DFT results

compound  symmetry  case  method  remark  result  experiment
HfNb2VC4  R3m  (11-20) surface, 4.7 Å film  r²SCAN  doubtful: it includes the strain energy of another functional's geometry  surface energy 3.41 J/m2  -
ZrTiC2  Pmmn  (010) surface, 7.2 Å film  LDA  -  calculated band gap 0.00 eV  -
MgO  Fm-3m  -  PBEsol  -  maximum zone-centre vibrational frequency of the computational cell 540.5 cm^-1  -
orthorhombic N2TaW  Imm2  -  PBEsol  -  average DOS within approximately ±0.4 eV of the Fermi level 0.354 states/eV per atom  -
orthorhombic AlCuO4Sn  Imma  -  PBE  -  largest local magnetic moment (spin contribution) 0.115 μB  -
rhombohedral ordered Si0.5Ge0.25Sn0.25(11-20) slab  R3m  8.2-Å-thick slab passivated with hydrogen  PBEsol  -  electron affinity 3.55 eV  -
scheelite GeHfO4(001) slab  -  d_slab = 7.8 Å  PBEsol  -  ⟨dNN⟩ 1.832 angstrom; slab thickness between the outermost nuclei 6.997 angstrom; minimum nearest-neighbour distance 1.781 angstrom  -
B1 BrNa(110) slab  -  d_slab = 10.6 Å  SCAN  -  electron affinity 1.95 eV  BrNa (Fm-3m): electron affinity = 0.4 eV (experimental parameter quoted from the review by Poole et al.)
Fe7Co  Im-3m  neutral Fe vacancy (next to 2 Co and 6 Fe), 32-atom cell, Fe-rich  PBE  -  E_f 2.33 eV  -
rhombohedral CoOPtSe(11-20) slab  R3m  d_slab = 6.3 Å  PBE  -  ⟨dNN⟩ 1.997 angstrom; slab thickness between the outermost nuclei 5.211 angstrom; minimum nearest-neighbour distance 1.806 angstrom  -
SnGe3TeSe3  Pm  neutral Se vacancy (next to 3 Ge), 32-atom cell  HSE06@PBE  -  calculated largest Eg near the Fermi energy 0.763 eV; calculated energy gap between occupied and unoccupied states 0.763 eV  -
orthorhombic Mo2Ta3W  Amm2  -  EAM (force field)  -  volume 16.7 Å³/atom  -
Ni2InBi  Pmn21  (100) surface, 4.1 Å film  vdW-DF-cx  doubtful: it includes the strain energy of another functional's geometry  surface energy 1.08 J/m2  -
triclinic Ge2N8SiSnZn4  P1  -  PBEsol  -  average nearest-neighbor distance around Si (CN = 4) 1.760 angstrom  -
InAlPAs  R3m  (11-20) surface, 8.2 Å film  HSE06@PBE  -  calculated min. direct gap 2.068 eV  -
InAl2P3  Imm2  -  GFN1-xTB (tight binding)  -  volume 23.0 Å³/atom  -
tetragonal TlS  I4/mcm  -  PET-OMat-S (machine-learned potential)  -  E_form -0.22 eV per atom  formation enthalpy = -52.72 kJ/mol (298 K)
monoclinic O3SiZn  C2/m  -  SevenNet-0 (machine-learned potential)  -  shear modulus (VRH average) 50.85 GPa; Young's modulus (Voigt–Reuss–Hill average) 137.6 GPa  -
GeSiO4  Cmmm  (010) surface, 6.1 Å film  PBE  -  ionization potential (IP) 7.81 eV  -
stishovite (O2Si)  -  (001) surface plane, d_slab = 5.4 Å  PBE+D3(BJ)  doubtful: it includes the strain energy of another functional's geometry  surface energy 1.35 J/m2  O2Si (phase not stated): mean surface energy = 0.287 J/m² (surface free energy in vacuo)
monoclinic As2W(100) slab  C2/m  d_slab = 8.0 Å  PBEsol  -  work function Φ 4.67 eV  -
DyNbO4  P2/c  -  HSE03  -  calculated band gap 4.66 eV  DyNbO4 (monoclinic fergusonite, C2/c): band gap = 4.93 eV (powder, UV-vis diffuse reflectance)
cubic Bi3Se4Y  Pm-3m  -  MACE-MPA-0 (machine-learned potential)  doubtful: the cell and its end members may not have kept one structure  alloy formation enthalpy from the Fm-3m parent compounds BiSe and YSe 92.75 meV atom⁻¹  -
rhombohedral ordered W0.5Mo0.5B2  R3m  neutral molybdenum vacancy defect, periodic cell with 24 atoms  r²SCAN  -  average DOS within approximately ±0.4 eV of the Fermi level 0.255 states/eV per atom  -
rhombohedral CNZr3  R3c  neutral carbon vacancy defect, 30-atom cell, chemical potentials of the pure elements  SCAN  doubtful: it includes the strain energy of another functional's geometry  E_f 1.75 eV  -
M'-type O4TaY  -  nitrogen substituting for oxygen (4-fold site), 12.5% N doping  r²SCAN  doubtful  largest local magnetic moment (spin contribution) 0.490 μB  -
rock-salt SrTe  Fm-3m  (110) surface, 11.7 Å film  PBEsol  -  electron affinity 2.73 eV  SrTe (Fm-3m): electron affinity = 2.4 eV (temperature dependence of conductivity and thermionic emission)
Pb6SeTe5  P2/m  -  HSE06@PBE  -  calculated largest Eg near the Fermi energy 0.753 eV; calculated energy gap between occupied and unoccupied states 0.753 eV  -
monoclinic C4CaMg(010) slab  Cm  d_slab = 3.7 Å  PBE  -  ⟨dNN⟩ 1.605 angstrom; slab thickness between the outermost nuclei 2.121 angstrom; minimum nearest-neighbour distance 1.256 angstrom  -
orthorhombic NiSi2Ti(100) slab  Pmmn  d_slab = 7.7 Å  LDA  -  work function Φ 4.82 eV  -
trigonal ordered Ga0.5Al0.5N  P3m1  germanium substituting for aluminum (site 1 of 3), substituted fraction x = 1/12  PBEsol  -  calculated largest Eg near the Fermi energy 2.167 eV; calculated energy gap between occupied and unoccupied states 0.000 eV  -
rock-salt AlAs  Fm-3m  Zn substituting for Al, 12.5% Zn  r²SCAN  doubtful: the k-mesh, or the interpolation on it, may be too coarse  average DOS within approximately ±0.4 eV of the Fermi level 0.371 states/eV per atom  -